Computed values

Task: estimate the LDA result for orthorhombic ZrSn2GeO8 (Cmm2).
Answer: volume per atom 11.3 Å³/atom

Q: What does rev-vdW-DF2 give for rhombohedral MnBi2Te4 (R-3m) ((0001) plane strained biaxially by +1.5%)?
A: The volume per atom is 32.0 Å³/atom.
Experiment gives unstrained MnBi2Te4 (R-3m) a volume of 31.69 Å³/atom (diffraction).

Q: What does PBEsol give for trigonal Nb3RuN4 (P3m1) ((0001) plane strained biaxially by +1.5%)?
A: The volume per atom is 10.6 Å³/atom.

Q: What does PBE give for ErNi9Ge2 (I41/amd)?
A: The volume per atom is 12.6 Å³/atom.

Q: What does PET-MAD-S 1.6 (machine-learned potential) give for orthorhombic AuIn4 (Ccce) ((010) plane strained biaxially by +1%)?
A: The volume per atom is 24.7 Å³/atom.

Task: estimate the PBE result for rhombohedral Li2TaNbO6 (R3) ((0001) plane strained biaxially by +0.75%).
Answer: volume per atom 11.0 Å³/atom

Task: estimate the PBEsol result for orthorhombic B3AlP2Sb2 (Amm2).
Answer: volume per atom 16.9 Å³/atom

Q: What does rigid-ion Morse (force field) give for TiSi2O6 (C222) (+1% uniaxial strain along [100])?
A: The volume per atom is 15.6 Å³/atom.

Q: What does MACE-MPA-0+D3(BJ) (machine-learned potential) give for tetragonal ZrGeO4 (I-4m2) ((110) plane strained biaxially by +1.5%)?
A: The volume per atom is 12.9 Å³/atom.
In experiments on unstrained ZrGeO4 (I41/a), the volume is 10.41 Å³/atom (diffraction).

Task: estimate the r²SCAN result for MgZnO2 (P3m1) (at 10 GPa).
Answer: volume per atom 11.1 Å³/atom

Q: What does PBE+D3(BJ) give for trigonal Se (P3121)?
A: The volume per atom is 24.4 Å³/atom.
Measurements on it find a volume of 27.10 Å³/atom (diffraction).

Task: estimate the PET-MAD-S 1.6 (machine-learned potential) result for trigonal SnGe5Si2 (P3m1) (ordered P3m1 structure with 20% unlike-atom pairs).
Answer: volume per atom 23.6 Å³/atom

Task: estimate the PBE result for rhombohedral Nb2MnCoSb2 (R3m) (+1.5% [11-20] uniaxial strain).
Answer: volume per atom 17.9 Å³/atom

Task: estimate the LDA result for rhombohedral Sr3W2O9 (R-3c).
Answer: volume per atom 12.6 Å³/atom

Q: What does PET-OMat-S (machine-learned potential) give for orthorhombic AgCuS (Cmcm)?
A: The volume per atom is 18.9 Å³/atom.
Measurements on AgCuS (Cmcm) find a volume of 18.00 Å³/atom (diffraction).

Task: estimate the PBE result for orthorhombic ScGaO3 (Pnma).
Answer: volume per atom 10.4 Å³/atom

Q: What does PET-MAD-S 1.6 (machine-learned potential) give for cubic Pd2AuHg (Fm-3m)?
A: The volume per atom is 17.0 Å³/atom.

Task: estimate the r²SCAN result for rhombohedral Zr2Ti2CN3 (R-3m).
Answer: volume per atom 11.0 Å³/atom

Task: estimate the LDA result for A15-type V3Ge ((001) plane strained biaxially by -4.5%).
Answer: volume per atom 12.1 Å³/atom
Experiment gives unstrained V3Ge (Pm-3n) a volume of 13.65 Å³/atom (diffraction).

Q: What does r²SCAN give for orthorhombic BaSrTi2O6 (Amm2) ((001) plane strained biaxially by -2.4%)?
A: The volume per atom is 12.0 Å³/atom.

Task: estimate the MACE-MPA-0 (machine-learned potential) result for orthorhombic Al2TaNbO8 (Pnc2).
Answer: volume per atom 10.4 Å³/atom

Task: estimate the LDA result for rhombohedral GaAlAsSb (R3m) (-1% [0001] uniaxial strain).
Answer: volume per atom 24.8 Å³/atom

Q: What does PBE give for monoclinic RuPdNi2Ge4 (Pm)?
A: The volume per atom is 15.0 Å³/atom.

Task: estimate the revPBE+D3 result for Al5P4Bi (I-4).
Answer: volume per atom 22.4 Å³/atom

Task: estimate the PBE result for Na2PbGeS4 (C2/m).
Answer: volume per atom 22.4 Å³/atom

Q: What does PET-OMat-S (machine-learned potential) give for CrTaC2 (P4/mmm)?
A: The volume per atom is 10.3 Å³/atom.

Q: What does r²SCAN give for Pd4GeSi (P-6m2)?
A: The volume per atom is 14.6 Å³/atom.

Task: estimate the LDA result for cubic Ag2O (Pn-3m).
Answer: volume per atom 17.0 Å³/atom
Experimentally, it has a volume of 17.98 Å³/atom (diffraction).

Q: What does PBEsol give for trigonal TaSiC2 (P3m1)?
A: The volume per atom is 12.2 Å³/atom.

Q: What does PET-MAD-S 1.6 (machine-learned potential) give for B1 SrS (+2% [001] uniaxial strain)?
A: The volume per atom is 28.0 Å³/atom.
Measurements on unstrained SrS (Fm-3m) find a volume of 27.14 Å³/atom (diffraction).

Task: estimate the PBE result for cubic Zr4CN3 (Pm-3m).
Answer: volume per atom 12.4 Å³/atom

Q: What does MACE-MPA-0 (machine-learned potential) give for cubic Mn3SnC (Pm-3m) ((111) plane strained biaxially by +1.2%)?
A: The volume per atom is 12.6 Å³/atom.